Simulation summary

Within rev-vdW-DF2, 1T-HfSe2 (P-3m1) is found to have a min. optical phonon freq. at Γ (imag. as negative) of 95.78 1/cm.

A15 Mo3Ga (Pm-3n) (+0.75% uniaxial strain along [001]) was studied in DFT-r2SCAN, where its mean atomic volume equals 15.2 Å³ per atom. As measured, unstrained Mo3Ga (Pm-3n) has a volume of 15.05 Å³/atom (45 K, diffraction).

Within DFT-PBE, orthorhombic HfO$_{4}$Sn (Cmmm) (using the SnGeO$_{4}$ cell parameters) (remark: without LO-TO splitting) is found to have a highest Γ-point phonon frequency of 904 1/cm.

Within DFT-PBE, Ti3NbB4 (Pm) (-2.4% biaxial strain in the (010) plane) is found to have a density of states within about 0.2 eV of the Fermi energy of 0.457 states/eV per atom, a strain energy E$_{s}$ of 21.46 meV per atom and an average in-plane normal stress (+ tensile, − compressive) of -13.55 GPa.

A sheet of MoReS2Se2 (-0.75% biaxial strain in its plane) was studied in DFT-PBEsol, where its average distance from each atom to its closest neighbor equals 2.418 Å, its thickness d from the bottommost to the topmost atom equals 3.457 Å, its distance from selenium to the closest atom in its first coordination shell equals 2.501 Å and its longest Se bond length in the first coordination shell equals 2.566 Å.

zinc-blende ClCu ((110) in-plane biaxial strain of +1.5%) was studied in MS2 (remark: without LO-TO splitting), where its highest Γ-point phonon frequency equals 160 1/cm. Experiment gives unstrained ClCu (F-43m) a highest zone-centre phonon of 166 cm⁻¹ (4.2 K, inelastic neutron scattering).

Within DFT-PBEsol, rutile GeO$_{2}$ ((001) in-plane biaxial strain of +1%) is found to have a strain component in the direction normal to (001) of -0.600 %.

tetragonal Ca$_{2}$CdCl$_{8}$Sn (P4mm) (external pressure of 3 GPa) was studied in DFT (LDA), where its mean atomic volume equals 23.7 Å³ per atom.

monoclinic ordered In$_{0.75}$Al$_{0.25}$P (Cm) was studied in HSE06@PBE, where its theoretical electronic band gap equals 1.81 eV. Measurements on In0.75Al0.25P (alloy, P63mc) find a band gap of 2.05 eV (nanostructure, 300 K, cathodoluminescence).

orthorhombic AuCoSi$_{2}$ (Pmn2$_{1}$) was studied in DFT-PBE, where its mean atomic volume equals 14.3 Å³ per atom.

Within PET-OMAD-S (machine-learned potential), cubic BaO$_{3}$Zr (Pm$\bar{3}$m) (+1.6% uniaxial deformation along [111], cell otherwise fixed) is found to have a strain energy E$_{s}$ of 2.988 meV per atom and a σ (uniaxial, tension positive) of 4.024 GPa.

NbWMo2S8 (Cm) (at 3 GPa) was studied in PBE+D3(BJ), where its a equals 23.84 Å, its lattice constant b equals 3.165 Å, its length of lattice vector c equals 5.486 Å, its density equals 5.979 g/cm³, its average distance from each atom to its closest neighbor equals 2.399 Å and its distance from molybdenum to the closest atom in its first coordination shell equals 2.395 Å.